Computed values

Compound  Symmetry  Case  measured  Theory  Result
tetragonal intermetallic ScCuAl4(100) slab  P4/mmm  -  -  DFT (r2SCAN)  surface formation energy 1.52 J/m²
TiNb4V3O10  C2/c  -  -  r2SCAN+U  magnetic moment per atom 0.00 Bohr magnetons per atom
cubic MnIr2Se4 (manganese iridium selenide)  Fd-3m  temperature: 300  -  Boltzmann equation in the hybrid HSE06  average phonon broadening relative to mode frequency at 300 K from the BTE with the HSE06 hybrid functional 0.33 %; relative coherence contribution to the lattice thermal conductivity at 300 K (BTE, HSE06) 0.88 %
orthorhombic Ge2As2S7(110) slab  Pna2_1  -  -  DFT (r2SCAN)  surface formation energy 0.27 J/m²
marcasite-type ruthenium diarsenide  -  -  thermal conductivity = 16 W/(m K) (polycrystal, 295 K, laser flash)  Boltzmann equation in r2SCAN  relative coherence contribution to the lattice thermal conductivity at 300 K (BTE, r2SCAN) 0.25 %; ratio of maximum to minimum directional lattice thermal conductivity at 300 K from the Boltzmann transport equation with the r2SCAN functional 1.10; r2SCAN BTE phonon thermal conductivity κ_ph in the direction of poorest heat conduction at 300 K 33.49 W m⁻¹ K⁻¹; ⟨Γ/ω⟩ (phonon BTE, r2SCAN, 300 K) 0.26 %; orientation-averaged phonon thermal conductivity at 300 K from r²SCAN Boltzmann transport calculations 34.60 W m⁻¹ K⁻¹
monoclinic Cd4SbPI2  Pc  -  -  r2SCAN+rVV10  atomic volume 34.2 Å^3/atom
monoclinic K4MgS3 (potassium magnesium sulfide)  C2/m  (20-1) surface plane  -  DFT (r2SCAN)  surface formation energy 0.22 J/m²
tetragonal Ca2LuO2N(001) slab  I4/mmm  -  -  DFT (r2SCAN)  surface formation energy 0.65 J/m²